How well do first-principles methods describe ZrVSi (P4/nmm)?

### Lattice constant c
| source | value | notes |
|---|---|---|
| DFT (r2SCAN) | 7.232 Å | calculated |
| DFT (PBE) | 7.236 Å | calculated |
| measured | 7.212 Å | PbFCl type |

### Lattice constant a
| source | value | notes |
|---|---|---|
| DFT (PBE) | 3.687 Å | calculated |
| DFT (r2SCAN) | 3.679 Å | calculated |
| measured | 3.695 Å | diffraction |

### Volume
| source | value | notes |
|---|---|---|
| SCAN | 16.25 Å³/atom | calculated |
| DFT-LDA | 15.56 Å³/atom | calculated |
| PET-MAD-S 1.6 (machine-learned potential) | 16.36 Å³/atom | calculated |
| HISS+SOC | 16.03 Å³/atom | calculated |
| MACE-MPA-0 (machine-learned potential) | 16.55 Å³/atom | calculated |
| OFR2 | 16.08 Å³/atom | calculated |
| DFT (r2SCAN) | 16.31 Å³/atom | calculated |
| r²SCAN+D4 | 16.21 Å³/atom | calculated |
| hybrid DFT (HSE06) | 16.12 Å³/atom | calculated |
| PET-OMAD-S (machine-learned potential) | 15.93 Å³/atom | calculated |
| DFT (PBE) | 16.4 Å³/atom | calculated |
| DFT (PBEsol) | 15.93 Å³/atom | calculated |
| PET-OMat-S (machine-learned potential) | 16.43 Å³/atom | calculated |
| measured | 16.41 Å³/atom | diffraction |